Computed values

crystal  space group  case  functional  remark  result  observed
nickeline (NiAs)  P6_3/mmc  -  DFT-PBE  -  E_f -0.29 eV per atom  formation enthalpy = -73.3 kJ/mol, or -0.38 eV/atom (298.15 K)
Hf3SnO8  Pmm2  +2% uniaxial strain along [100]  DFT-PBEsol  -  reciprocal of the direction-averaged inverse hole effective mass 1.450 m0  -
Y2FeAlO6  P4/mmm  P = 12 GPa  PBE+U  -  DOS within ~0.2 eV of EF 0.043 states/eV per atom; spin polarization P close to the Fermi level -8.09 %; maximum atom-resolved spin moment 4.244 μ_B  -
Ge3Sn  P3m1  -  DFT-PBEsol  -  calculated energy band gap 0.00 eV  -
Li  Im-3m  -  DFT-PBE  -  DOS within ~0.2 eV of EF 0.481 states/eV per atom; average Fermi velocity 8.380 10⁵ m/s; G_Hill 4.34 GPa; Hill Young's modulus EH 11.80 GPa; single-crystal elastic constant C11 15.04 GPa; single-crystal elastic constant C12 13.51 GPa  shear modulus = 4.2 GPa (β (bcc, A2)), Young's modulus = 11.47 GPa, C11 = 13.4 GPa (bcc, single crystal, 195 K, adiabatic), C12 = 11.3 GPa (single crystal)
VFeN2  P-4m2  -  DFT-r2SCAN  -  total magnetic moment per atom 0.77 μB/atom  -
In4PAs2Sb  Cm  -  optB86b-vdW  doubtful: it includes the strain energy of another functional's geometry  E_f -0.13 eV per atom  -
PtCu3Sn4  P2/m  under biaxial strain of -2% in the (010) plane  DFT (LDA)  -  volume 18.1 A^3/atom  -
Zn2GeSiN4  Pc  under biaxial strain of +0.5% in the (100) plane  DFT-PBEsol  -  calculated Eg^dir 2.391 eV  -
HfTa3Si4  Pmmm  -  DFT (LDA)  -  DOS within ~0.2 eV of EF 0.427 states/eV per atom  -
Li6Hf2O7  C2/c  +1.5% biaxial strain in the (001) plane  DFT-PBE  -  volume 10.6 A^3/atom  -
WAl  Cmmm  -  WC  -  DOS within ~0.2 eV of EF 0.454 states/eV per atom  -
Cs2SbCl6  I4_1/amd  under biaxial strain of -4.5% in the (100) plane  DFT-PBEsol  -  volume 29.1 A^3/atom  -
V2O5  Pbam  P = 10 GPa  DFT-PBEsol  -  unit-cell edge length a 6.095 Å; b-axis length 7.124 Å; lattice constant c 3.319 Å; crystal density 4.191 g/cm³; average distance from each atom to its closest neighbor 1.708 Å; ⟨d⟩ from the V site to its 6 NNs 1.892 Å  V2O5 (Pmmn) at ambient pressure: density = 3.352 g/cm³ (295.75 K, pyknometry)
CaB6  Pm-3m  -  DFT-r2SCAN  -  crystal density 2.457 g/cm³; average distance from each atom to its closest neighbor 1.867 Å; unit-cell edge length a 4.139 Å; ⟨d⟩ from the Ca site to its 24 NNs 3.044 Å  density = 2.49 g/cm³ (298 K), a = 4.15 Å (CaB6 type (D21))
Sb2Se3  -  sheet  DFT-PBE  -  ionization energy 5.48 eV  -
AuAg9In2  Cmmm  -  PET-MAD-S 1.6 (machine-learned potential)  -  E_f -0.03 eV per atom  -
CrZr4NbN6  P-3m1  constrained to the CrTi4NbN6 lattice  DFT-PBEsol  -  average distance from each atom to its closest neighbor 2.090 Å; ⟨d⟩ from the Zr site to its 6 NNs 2.144 Å  -
Ga2CS  P3m1  -  DFT-PBEsol  -  single-crystal elastic constant C33 167.3 GPa; single-crystal elastic constant C44 34.25 GPa; Poisson's ratio νH in the Hill approximation 0.261; polycrystalline P-wave velocity 6.016 km/s; S-wave velocity of the polycrystalline material 3.420 km/s; Debye temperature from elastic constants 446.8 K  -
SnSSe  -  2D form, +2.4% in-plane biaxial strain  SCAN  -  calculated energy band gap 1.40 eV  -
CaHgAs  P63/mmc  -  DFT (LDA)  -  E_f -0.73 eV per atom  -
SnSTe  R3m  P = 2 GPa  PBE+D3(BJ)  -  DOS within ~0.2 eV of EF 0.605 states/eV per atom; average Fermi velocity 6.545 10⁵ m/s  -
Ni2Cu3Al2  R3m  under biaxial strain of -1% in the (0001) plane  DFT-PBEsol  -  calculated energy band gap 0.00 eV  -
Au3Cl2Br  I4/mmm  -  DFT-PBEsol  doubtful: the cell is unstable against strain in DFT  single-crystal elastic constant C11 44.76 GPa; single-crystal elastic constant C12 43.38 GPa; single-crystal elastic constant C13 69.66 GPa; single-crystal elastic constant C33 129.6 GPa; single-crystal elastic constant C44 -3.99 GPa  -
ordered In0.5Ga0.5S  P-3m1  constrained to the InGaSe2 lattice  HSE06@PBE  -  calculated Eg^dir 1.188 eV  -
BiSbSeTe2  Cm  under biaxial strain of +2% in the (001) plane  PBE+D3(BJ)  -  distance from Se to its farthest first-shell neighbor 2.912 Å; (001) out-of-plane strain -1.795 %  -
RhAg2Cu2Al5  Cm  -  SevenNet-l3i5 (machine-learned potential)  without LO-TO splitting  highest Γ-point phonon frequency 348 cm⁻¹  -
ordered Ga0.5Al0.5N  P4/mmm  +1.6% biaxial (001) strain at constant perpendicular cell length  DFT-PBEsol  -  softest optical mode frequency at q = 0 (negative if unstable) 205.4 cm⁻¹; mean electronic dielectric constant ε∞ 6.751; long-wavelength refractive index n∞ averaged over polarisation directions 2.598  Ga0.5Al0.5N (alloy, P63mc): electronic permittivity = 4.4 (film, in the basal plane, infrared ellipsometry)
AgSbSe2  P3m1  -  DFT (LDA)  -  calculated energy band gap 0.34 eV  AgSbSe2 (Fm-3m): band gap = 0.58 eV (298 K)
ordered TiSi0.625Ge0.375  Pm  +2% biaxial (001) strain at constant perpendicular cell length  SCAN  -  DOS within ~0.4 eV of EF 0.540 states/eV per atom  -
Zn4SeTe3  P-4m2  -  HSE03  -  calculated Eg^dir 1.924 eV  -
TiNbRu2  P4/mmm  +2% biaxial strain in the (001) plane  DFT-PBEsol  -  calculated energy band gap 0.00 eV  -